Simulation summary

According to DFT-PBEsol, a neutral Sb antisite on the P site in ordered AlP₀.₅Sb₀.₅ (space group P3m1) (36-atom cell, μi = μi(pure element)) has a ΔEf of 0.70 eV.
At the DFT-PBEsol level, TaMo₅ (space group Cmmm) shows a density of states N(E) averaged over approximately EF ± 0.4 eV of 0.541 states/eV per atom.
At the DFT-PBE level, Al incorporated on the In sublattice in ordered Sc₀.₇₅In₀.₂₅N (space group C2/m) (1 in every 6 substituted) shows an energy of substitution of -2.45 eV.
According to DFT-r2SCAN, the (11-20) surface of Si2GeSn (space group P3m1) (8.1 Å film, hydrogen-capped) has a surface energy referenced to the bulk and molecular H₂ of 0.187 J/m².
At the MACE-MPA-0 (machine-learned potential) level, Ba6SiGeO10 (space group I-42m) shows a formation energy of -2.80 eV per atom.
According to PET-OMat-S (machine-learned potential), the (1 0 0) TaW surface (space group Cmmm) (9.6 Å thick) has a surface energy per unit area of 3.29 J/m².
At the DFT-r2SCAN level, ordered Al₀.₅In₀.₅As₀.₂₅Sb₀.₇₅ (space group Amm2) (remark: doubtful: the gap is so narrow that the bands may be inverted) shows a directionally averaged hole effective mass (harmonic mean) of 0.105 m_0.
According to DFT-r2SCAN, ordered Sc₀.₆Al₀.₂Ga₀.₂N (space group Imm2) has a max. Γ phonon freq. (computed cell) of 701.2 cm^-1.
According to DFT-PBEsol, the (11-20) surface of YAl2Ge2 (space group P-3m1) (4.2 Å film) has a density of states N(E) averaged over approximately EF ± 0.2 eV of 0.466 states/eV per atom.
According to PBE+D3(BJ), the (11-20) ordered Cs₀.₅Rb₀.₅H surface (space group R-3m) (11.0 Å thick) has a surface energy per unit area of 0.34 J/m².
At the DFT-r2SCAN level, the (0 0 1) AlN surface (space group Fm-3m) (8.1 Å thick) shows a mean NN distance of 2.006 Å, a film thickness measured between the outermost atomic centers of 6.141 Å and a shortest interatomic contact of 1.994 Å.
According to DFT-r2SCAN, the (1 0 0) WTiO₄ surface (space group Cmmm) (13.3 Å thick) has a surface energy per unit area of 0.92 J/m².
According to DFT-PBEsol, the (1 1 0) Ta₂WRu surface (space group P4/mmm) (4.5 Å thick) has a work function of 4.53 eV.
At the PET-OMat-S (machine-learned potential) level, a neutral Te interstitial in PtTe (space group R-3m) (28-atom cell, Te-rich) shows a ΔEf of 1.39 eV.
At the non-SCC DFTB (tight binding) level, SiO₂ (space group Pna2₁) shows a volume of 13.9 Å³/atom. Measurements on SiO2 (P3121) find a volume of 12.58 Å³/atom (diffraction).
At the DFT (LDA) level, ordered Zr₀.₅Hf₀.₅N (space group P4/mmm) shows a density of states N(E) averaged over approximately EF ± 0.4 eV of 0.295 states/eV per atom.
At the MACE-MPA-0 (machine-learned potential) level, a neutral Sc vacancy in ScInO3 (space group R32) (40-atom cell, from the pure elements) shows a ΔEf of 12.35 eV.
According to rev-vdW-DF2, a nanosheet of ordered GeSe₀.₅Te₀.₅ (space group P2₁/m) (2L) has a mean NN distance of 2.687 Å and a distance between the outermost atomic planes of 20.55 Å.
At the DFT-PBEsol level, a neutral native In interstitial in ordered In₀.₅Ga₀.₅AlSe₃ (space group R3) (30-atom cell, μi = μi(pure element)) (remark: doubtful) shows a ΔEf of 1.40 eV.
According to DFT-PBE, a (11-20) film of CdZnS2 (about 8 Å thick (on the ordered crystal's own axes), with O for the outermost S) has an ionisation energy of 5.87 eV.
At the DFT (LDA) level, the (10-10) surface of 4H-SiC (space group P63mc) (10.7 Å film, hydrogen-capped) shows an ionisation energy of 5.16 eV.
According to DFT-PBEsol, Bi substituting for Sn (site 1 of 2) in SnGeSiN4 (space group Pm) (1 in 4) has a unit cell dimension a of 8.094 Å, a b-axis length of 3.126 Å, a c-axis lattice parameter of 7.905 Å, a doped-site bond distance d_avg, averaged over the 4 nearest neighbours of 2.147 Å and a change in average atomic volume of 0.607 %.
At the DFT-r2SCAN level, a nanosheet of TaSe₂ (space group P6₃/mmc) (4L) shows a density of states N(E) averaged over approximately EF ± 0.2 eV of 0.772 states/eV per atom.
At the DFT-PBE level, a neutral Cd vacancy defect in spinel CdAl₂O₄ (space group Fd-3m) (28-atom cell, μi = μi(pure element)) shows a ΔEf of 4.81 eV.
At the PET-MAD-S 1.6 (machine-learned potential) level, BiSb (space group R3m) shows a volume of 34.4 Å³/atom.
According to DFT-PBE, a sheet of BaSrHf2Se12 (remark: doubtful) has a density of states N(E) averaged over approximately EF ± 0.4 eV of 0.394 states/eV per atom.
At the optB88-vdW level, Bi incorporated on the Se sublattice (site 4 of 6) in ordered Mo₀.₅W₀.₅Se₁.₅Te₀.₅ (space group P3m1) (1 in every 18 substituted) (remark: doubtful: it includes the strain energy of another functional's geometry) shows an energy of substitution of 2.30 eV.
At the DFT-PBEsol level, Fe₂PtPd (space group Pmmm) shows a unit cell dimension a of 2.681 Å, a b-axis length of 3.704 Å, a c-axis lattice parameter of 5.366 Å, a crystallographic density Dx of 12.87 g/cm^3, a mean NN distance of 2.648 Å and a shortest interatomic contact of 2.645 Å.
At the DFT-HSE06 level, the (010) surface of SnGeTe2 (space group Cm) (8.6 Å film) shows a calculated Eg of 0.87 eV.
At the DFT-r2SCAN level, In5P2Sb3 (space group Imm2) shows a unit cell dimension a of 4.455 Å, a b-axis length of 22.23 Å, a c-axis lattice parameter of 6.280 Å, a crystallographic density Dx of 5.348 g/cm^3, a mean NN distance of 2.649 Å and an avg. distance from In to its 4 NNs of 2.729 Å.
According to DFT-PBE, the (0 0 1) BaSn surface (space group Cmcm) (11.8 Å thick) has a surface energy per unit area of 0.49 J/m².
At the DFT-r2SCAN level, CsSbP₂O₈ (space group P-3) shows a unit cell dimension a of 4.847 Å and a c-axis lattice parameter of 9.242 Å. Experiment gives it a = 4.825, c = 9.226 Å (293 K, diffraction).